First-principles data

palladium aluminum selenide PdAl2Se4 (I-42m)
functional: rMS-RPBEl
average volume per atom: 24.7 Å^3/atom

Ru4RhAl5 (P4/mmm)
functional: PET-OMat-S (machine-learned potential)
average volume per atom: 13.6 Å^3/atom

Y4Se3OF4 (I4mm)
functional: PBEsol
ΔH_f: -3.03 eV/atom

barium iron lead selenide Ba3Fe2PbSe9 (P-3m1)
functional: HSE06
average volume per atom: 29.3 Å^3/atom

C4 Pt1 Si4 Sn1 (P3m1), +0.5% biaxial strain in the (11-20) plane
functional: BLYP
mean density of states in a window of roughly ±0.2 eV centred on E_F: 0.144 states/eV per atom
E_strain: 0.687 meV/atom
average of the two in-plane principal stresses (tension taken as positive): 1.708 GPa

CaFe2As2 (Ca122) (P-3m1)
functional: SCAN
remark: not the ground state
total magnetic moment per atom: 1.19 μB per atom

KBaSb (F-43m)
functional: SCAN
average volume per atom: 46.4 Å^3/atom

SnGe4S2Te3 (Cm)
functional: r²SCAN-L
remark: doubtful: it relaxed to a cell whose proportions differ from the given one's by over 8%
electron band mass: 0.29 m_0

calcium carbide Ca2C (Fm-3m)
functional: revM06
calculated direct band gap: 2.151 eV

AlN (aluminum nitride) (P42/mnm)
functional: OFR2
average volume per atom: 10.9 Å^3/atom
expt.: AlN (P63mc): volume = 10.43 Å³/atom (diffraction)

ordered Sn2.5Ge0.5Si2C (Cm), -2% biaxial strain in the (001) plane
functional: rMS-RPBEl
calculated band gap: 0.00 eV

intermetallic AgCuGa2 (I4/mmm)
functional: r²SCAN+D3(BJ)-ATM
average volume per atom: 15.1 Å^3/atom

intermetallic Mg3AgGa2Al3 (P-62m)
functional: HSE06
ΔH_f: -0.13 eV/atom

P1 S1 Se2 Tl1 (Immm)
functional: PBEsol
ΔH_f: -0.22 eV/atom

S1 Se1 W1 (R3m), at 6 GPa
functional: PET-OMat-S+D3(BJ) (machine-learned potential)
average volume per atom: 17.2 Å^3/atom

In2AlGaS4 (I-42m), on the lattice of In2AlGaSe4
functional: PBEsol
mean density of states in a window of roughly ±0.2 eV centred on E_F: 0.122 states/eV per atom

lithium strontium antimonide LiSrSb (P4/nmm)
functional: PBEsol
bulk elastic modulus: 36 GPa

BaZnIn3 (I-4m2)
functional: HSE06
remark: without LO-TO splitting
ω_max(Γ): 153 1/cm

gadolinium bismuth oxide Gd2BiO2 (I4/mmm), +0.5% uniaxial strain along [001]
functional: HSE06
calculated band gap: 0.00 eV

Bi1 Mg2 P1 Rb2 (P4mm)
functional: r2SCAN
ΔH_f: -0.66 eV/atom

ordered MoS0.5Te1.5 (P-3m1)
functional: optPBE-vdW
average volume per atom: 24.7 Å^3/atom

Br1 Cl2 O1 V1 (C2/m)
functional: r2SCAN
remark: doubtful
mean clamped-ion dielectric constant: 7.608
n_∞ (orientational average): 2.758

Ba2 Br1 In1 O3 (P4/nmm), -1% biaxial strain in the (001) plane
functional: PET-OMat-S (machine-learned potential)
E_strain: 1.755 meV/atom
average of the two in-plane principal stresses (tension taken as positive): -1.398 GPa

lead tin selenide PbSnSe2 (P4/mmm), +1.6% biaxial strain in the (001) plane
functional: r2SCAN
cell parameter a: 4.386 Å
length of lattice vector c: 6.080 Å
density: 6.869 g/cc
average distance from each atom to its closest neighbor: 3.040 Å
shortest Pb–X distance (X in the first shell): 3.040 Å
longest Pb bond length in the first coordination shell: 3.102 Å